crystal, symmetry, case, expt., functional, remark, result
LaRhAsF, P4/nmm, -, -, HSE06, -, V/N 18 Å3/atom
Ba2Ag5BiSe5S, Cm, -, -, r2SCAN, -, mean S–neighbor distance (5 nearest neighbors) 3.018 angstrom; mean Se–neighbor distance (5 nearest neighbors) 2.856 angstrom
BaSb, C2/m, -, -, PET-OMAD-S (machine-learned potential), without LO-TO splitting, highest optical phonon frequency at Γ 160 cm^-1
MgTe, F-43m, -1% biaxial strain in the (111) plane, unstrained MgTe (F-43m): band gap 3.5 eV (quoted in the Experimental column of Table 1), DD-r2SCANH, -, calculated E_g^dir 3.950 eV
HgAsP, R3m, -, -, PBEsol, -, polycrystalline shear modulus in the Voigt-Reuss-Hill approximation 12.52 GPa; polycrystalline Young's modulus (Hill) 32.28 GPa; elastic stiffness constant C11 91.82 GPa; elastic stiffness constant C12 22.71 GPa; elastic stiffness constant C13 14.56 GPa; elastic stiffness constant C33 17.32 GPa
TiGe2, I4/mmm, -, -, HSE06, -, lowest optical-branch frequency at the BZ center (negative for an imaginary mode) 121.5 cm^-1
Sn4PbSi3, R3m, -, -, LDA, -, ΔH_f 0.2 eV atom⁻¹
Zr3ScIn2Al2, I4mm, -, -, r2SCAN, -, average DOS within approximately ±0.4 eV of the Fermi level 0.697 states/eV per atom; maximum zone-centre vibrational frequency of the computational cell 316.2 cm^-1; ΔE_mix vs. P4/mmm Zr2InAl and P4/mmm Sc2InAl 12.50 meV/atom
B5PAsSb3, R3m, -, -, PBEsol, -, V/N 16 Å3/atom
SrCaSn2N4, P4mm, -, -, r2SCAN, -, ΔH_f -0.4 eV atom⁻¹
PdAuNiSn2, P3m1, -, -, MS1, -, ΔH_f -0.3 eV atom⁻¹
YZn3Ni2, Cmmm, -, -, HSE06, without LO-TO splitting, highest optical phonon frequency at Γ 264 cm^-1
Ga2PBi, I-42d, -, -, r2SCAN, without LO-TO splitting, highest optical phonon frequency at Γ 345 cm^-1
MgAg2SnTe4, I-4, "+2.4% uniaxial strain along [100], other dimensions held", -, r2SCAN, -, lowest optical-branch frequency at the BZ center (negative for an imaginary mode) 30.11 cm^-1
KRbI2BrCl, P1, -, -, HSE06, doubtful, harmonic mean of the directional hole effective masses 2.285 mₑ
AgCaYF6, P3, -, -, PBEsol, -, polycrystalline shear modulus in the Voigt-Reuss-Hill approximation 37.17 GPa; polycrystalline Young's modulus (Hill) 98.40 GPa; elastic stiffness constant C11 135.3 GPa; elastic stiffness constant C12 72.30 GPa; elastic stiffness constant C13 65.62 GPa
Ba2MgO3, P-3m1, -, -, SG4, -, calculated bandgap 2.0 eV
SrBe2PAs, I4mm, -, -, HSE06, -, ΔH_f -0.8 eV atom⁻¹
LaRu2Ga2B, P4/mmm, -, -, r2SCAN, -, ρ_0 × λ (∥ c) 34.67 10⁻¹⁶ Ω m²
Ga2Al5As2Sb5, R3m, -, -, MACE-MPA-0 (machine-learned potential), -, ΔH_f -0.2 eV atom⁻¹
ScGaIn2S6, Pm, on the lattice of ScGaBi2S6, -, PBEsol, -, mean nearest-neighbour (NN) spacing 2.384 angstrom; average distance from the In site to its 6 nearest neighbors 2.751 angstrom
RbMg4Sb3, P4/mmm, external pressure of 4 GPa, -, HSE06, -, calculated bandgap 1.0 eV
WMoSe4, Cm, -, -, PET-OMat-S+D3(BJ) (machine-learned potential), -, V/N 20 Å3/atom
Al3GaO4, P1, under uniaxial strain of -2.4% in the [001] direction, -, r2SCAN, -, cell parameter a 5.034 angstrom; cell parameter along the b axis 5.034 angstrom; lattice parameter c 5.515 angstrom; D_calc 3.039 g/cc; mean nearest-neighbour (NN) spacing 1.800 angstrom; shortest bond length from Ga to its first coordination sphere 1.925 angstrom